Computed values

* Tl3SeO3F3 (R3m, no. 160): revPBE0 theoretical direct band gap 3.917 eV, optical transition energy (median) 8.832 eV
* PbWO4 (I41/amd): GW (G0W0 from r²SCAN) theoretical direct band gap 5.764 eV [lab value: PbWO4 (I41/a): band gap = 4.7 eV (thermoluminescence and photocurrent)]
* GeCl3 (R-3, no. 148), at 2 GPa: PBEsol0 theoretical direct band gap 5.676 eV, optical transition energy (median) 10.89 eV
* C4H6N2Te2Ge (Pmmn, no. 59), at 3 GPa: rVV10 theoretical direct band gap 1.813 eV
* BiSH (P3m1, no. 156), fixed BiSF cell: HSE06+D3(BJ) theoretical direct band gap 1.591 eV
* ordered Cs2AuSb0.5P0.5 (Amm2, no. 38): TM theoretical direct band gap 1.065 eV
* Ba3SnO4 (Pmm2, no. 25): revM06 theoretical direct band gap 3.338 eV
* In2Ga2BAs5 (Cm, no. 8): M05 theoretical direct band gap 1.594 eV
* Cs2MgI4 (P21/m, no. 11): HSE06 hybrid DFT theoretical direct band gap 4.658 eV
* SrO (Pm-3m): AK13 theoretical direct band gap 3.904 eV [lab value: SrO (Fm-3m): smallest direct gap = 5.79 eV (at X, at an unstated temperature, by optical measurements, on a single crystal)]
* InSiTe3, freestanding sheet, isotropic in-plane strain of +3%: TASK theoretical direct band gap 1.514 eV
* Bi2Ge3O9 (P63/m), -3.6% biaxial strain in the (11-20) plane: r²SCAN0 theoretical direct band gap 5.493 eV
* Cs3TaSe4 (I-42m, no. 121), at 1.5 GPa: DD-RSH-CAM theoretical direct band gap 4.258 eV
* Tl2Cu2HfSe4 (C2/m, no. 12): PBEsol0 theoretical direct band gap 1.611 eV
* Rb2SnBr2I2 (I4/mmm), on the lattice of Rb2GeBr2I2: LAK theoretical direct band gap 1.116 eV
* WMoO6 (P4/mmm), at 7.5 GPa: MS2 (remark: doubtful: the gap is so narrow that the bands may be crossed or inverted) theoretical direct band gap 0.442 eV
* Bi3SbSeTe5 (R3m, no. 160), +3% isotropic strain within the (0001) plane: B1WC theoretical direct band gap 0.695 eV
* CAsF5N2OSe2 (P21/c), on the lattice of CAsF5N2OS2: N12 theoretical direct band gap 2.356 eV
* beta-quartz SiO2, uniaxial [0001] strain of -1.2%: evGW@r²SCAN theoretical direct band gap 10.04 eV [lab value: unstrained SiO2 (P42/mnm): optical gap = 8.75 eV (single crystal, 290 K, optical absorption threshold)]
* Cd5PbS3Se3 (P3m1): PBEsol+D3(BJ) theoretical direct band gap 0.829 eV
* PbZn5S5Se (P3m1, no. 156), fixed HgZn5S5Se cell: RS-DDH theoretical direct band gap 2.364 eV
* ScInS2 (P63/mmc), +0.5% biaxial strain in the (10-10) plane: DD-r²SCANH+SOC theoretical direct band gap 2.359 eV
* orthorhombic perovskite KNbO3, at 10 GPa: HSE06 hybrid DFT theoretical direct band gap 4.045 eV
* Al4ZrTi2O12 (R-3, no. 148), uniaxial [11-20] strain of +3%: HSE06 hybrid DFT theoretical direct band gap 4.826 eV
* ordered Mg0.375Hg0.125Zn0.5Se (P3m1, no. 156), -1% isotropic strain within the (0001) plane: DSH theoretical direct band gap 1.954 eV
* ordered In0.2Al0.8As0.8Sb0.2 (I-4m2, no. 119), at 2 GPa: DFT (PBEsol) theoretical direct band gap 0.907 eV
* CsNa2SbSe4 (I-42m, no. 121): HSE06 hybrid DFT theoretical direct band gap 2.732 eV, harmonic average of the effective mass of holes over crystal directions 1.653 m₀
* RbAuS2O8 (P-1, no. 2): HSE06 hybrid DFT theoretical direct band gap 3.709 eV
* ScIn2YN4 (Pmm2, no. 25): HSE06 hybrid DFT theoretical direct band gap 2.660 eV
* CdPb2ZnO4 (Imm2), at 5 GPa: DFT-LDA theoretical direct band gap 1.242 eV
* ordered Mg0.6Cd0.2Hg0.2Se0.2Te0.8 (Cm, no. 8): DFT-LDA theoretical direct band gap 0.950 eV
* C18H4Cl4N4S4 (P-1), at 2 GPa: HSE06+D3 theoretical direct band gap 1.939 eV, harmonic average of the effective mass of holes over crystal directions 1.004 m₀